crystal & space group & system & functional & remark & result & measured \\
\hline
trigonal ordered HfPtSe₃.₅Te₀.₅ & P3m1, no. 156 & - & r2SCAN+rVV10 & - & lowest optical-branch frequency at the BZ center (negative for an imaginary mode) 16.02 cm^-1 & - \\
monoclinic AuPtSr₈ & C2/m, no. 12 & - & HSE06 hybrid DFT & - & E_form -0.37 eV/atom & - \\
orthorhombic Cu₂S₃Si & Cmc2₁, no. 36 & - & HSE06 hybrid DFT & - & cell volume per atom 17.9 Å³/atom & - \\
HgCd3STe3 & P3m1 & - & DFT-LDA & without LO-TO splitting & top zone-centre optical mode 284 cm^-1 & - \\
monoclinic Ag₂CdS₃SeSi & Cm, no. 8 & - & DFT (PBEsol) & - & speed of sound (shear waves, polycrystal) 1.881 km/s; ΘD (elastic) 224.4 K & - \\
10H-CSi & P3m1, no. 156 & 4 GPa & DFT (PBEsol) & - & lowest optical-branch frequency at the BZ center (negative for an imaginary mode) 89.78 cm^-1; average high-frequency dielectric constant 7.144; polarization-averaged long-wavelength refractive index 2.673; ne − no 0.052 & CSi (hexagonal, P63mc) at ambient pressure: refractive index 2.75 (single crystal, at 413.3 nm, 298 K); CSi (phase not stated) at ambient pressure: electronic permittivity 6.7 (table mostly at 300 K), size of the birefringence 0.043 (single crystal, at 589 nm) \\
tetragonal GaN₃Sc₂ & I4/mmm, no. 139 & ε_biax = -1% in the (001) plane & WC & - & calculated Eg^dir 0.402 eV & - \\
monoclinic Ag₃As₂AuCsRb & Cm, no. 8 & using the RbCsAg₃AuP₂ cell parameters & r2SCAN meta-GGA & - & lowest optical-branch frequency at the BZ center (negative for an imaginary mode) 10.16 cm^-1 & - \\
magnesite (MgCO3) & R-3c & -1.5% biaxial strain in the (0001) plane & HSE06@PBE & - & calculated band-gap energy 7.14 eV & - \\
PtPb2 & Fm-3m & - & DFT (PBEsol) & without LO-TO splitting & top zone-centre optical mode 104 cm^-1 & - \\
Zr2VMn & R-3m & - & DFT (PBEsol) & - & N(E) within ~0.4 eV of EF 1.272 states/eV per atom; Voigt–Reuss–Hill shear modulus 41.51 GPa; Young's modulus (Voigt–Reuss–Hill average) 112.8 GPa; stiffness matrix element C11 183.9 GPa; stiffness matrix element C12 102.3 GPa; stiffness matrix element C13 111.2 GPa & - \\
trigonal Al₂As₂GaP & P3m1, no. 156 & 1 GPa & DFT-LDA & - & calculated Eg^dir 1.460 eV & - \\
tetragonal BiInO₂Sc & I4mm, no. 107 & ε_biax = -2.4% in the (001) plane & DFT (PBEsol) & - & cell volume per atom 17.3 Å³/atom & - \\
orthorhombic NbNi₅ & Cmmm, no. 65 & - & DFT-LDA & - & N(E) within ~0.2 eV of EF 0.838 states/eV per atom & - \\
Rb2CaMgF6 & Fm-3m & - & r2SCAN meta-GGA & - & electron band mass 0.49 m₀ & - \\
tetragonal Ag₂GeLaSi & I4mm, no. 107 & ε_biax = +2.4% in the (001) plane & SevenNet-0 (machine-learned potential) & without LO-TO splitting & top zone-centre optical mode 322 cm^-1 & - \\
rhombohedral ordered Sn₀.₄Si₀.₁Ge₀.₅ & R3m, no. 160 & 0.5 GPa & PET-OMAD-S (machine-learned potential) & - & cell volume per atom 26.7 Å³/atom & - \\
AlN & Fm-3m & -1% biaxial strain in the (110) plane & PET-OMAD-S+D3(BJ) (machine-learned potential) & - & cell volume per atom 8.0 Å³/atom & unstrained AlN (P63mc): volume 10.43 Å³/atom (diffraction) \\
rhombohedral IrLa₆O₁₂ & R3̄, no. 148 & - & MGGAC & - & hole effective mass mh* harmonically averaged over directions 3.909 m₀; maximum site-projected spin moment 1.690 μ_B & - \\
monoclinic ReS₅TeW₂ & Cm, no. 8 & - & r2SCAN+D3(BJ) & - & mass density 8.033 g cm⁻³; mean NN distance 2.416 Å; unit-cell edge length a 17.00 Å; lattice constant b 3.195 Å; cell length c 6.639 Å; conventional unit cell angle β 105.2 ° & - \\
trigonal AgGaHP & P3m1, no. 156 & - & DFT-LDA & - & E_form 0.11 eV/atom & - \\
cubic H₆IrK₂Na & Fm3̄m, no. 225 & ε_biax = -1.6% in the (110) plane & DSH & - & calculated Eg^dir 5.968 eV & - \\
orthorhombic CoPtRuV & Pmmm, no. 47 & - & SevenNet-l3i5 (machine-learned potential) & - & max. Γ phonon freq. (computed cell) 255.5 cm^-1 & - \\
monoclinic AlFeO₄ & P2₁/c, no. 14 & - & r2SCAN meta-GGA & not the ground state; without LO-TO splitting & top zone-centre optical mode 791 cm^-1 & - \\